{"formula": "tetragonal Be4HgS5", "sg": "I-4m2", "xc": "PET-OMAD-S+D3(BJ) (machine-learned potential)", "V/N [A^3/atom]": 15.5}
{"formula": "rhombohedral BiLu2O6Sb", "sg": "R3", "xc": "r2SCAN+rVV10", "V/N [A^3/atom]": 15.7}
{"formula": "hexagonal calcium oxide", "sg": "P63/mmc", "measured": "CaO (Fm-3m): volume 13.94 Å³/atom (298 K, diffraction)", "xc": "rigid-ion Morse (force field)", "V/N [A^3/atom]": 16.8}
{"formula": "tetragonal BiOS2Sb", "sg": "P4/nmm", "case": "+3% biaxial strain in the (001) plane", "xc": "rVV10", "V/N [A^3/atom]": 22.6}
{"formula": "Ni3In2Ge", "sg": "P6/mmm", "xc": "PBEsol", "V/N [A^3/atom]": 15.8}
{"formula": "Mg3Hg3S4Te2", "sg": "P3m1", "xc": "PBEsol", "V/N [A^3/atom]": 27.2}
{"formula": "InGaPBi", "sg": "P3m1", "xc": "HSE12s", "V/N [A^3/atom]": 28.5}
{"formula": "tetragonal F4H2KTl", "sg": "I422", "xc": "PET-MAD-S 1.6 (machine-learned potential)", "V/N [A^3/atom]": 14.4}
{"formula": "CdGePAs", "sg": "I212121", "xc": "r2SCAN+rVV10", "V/N [A^3/atom]": 23.5}
{"formula": "orthorhombic PtV5", "sg": "Cmmm", "xc": "r2SCAN", "V/N [A^3/atom]": 13.4}
{"formula": "Co3Ga2B2", "sg": "Cmmm", "xc": "PET-OMat-S (machine-learned potential)", "V/N [A^3/atom]": 10.1}
{"formula": "wurtzite BeO", "sg": "P63mc", "case": "-1% uniaxial strain along [11-20]", "measured": "unstrained BeO (P63mc): volume 6.90 Å³/atom (diffraction)", "xc": "MACE-MPA-0 (machine-learned potential)", "V/N [A^3/atom]": 7.0}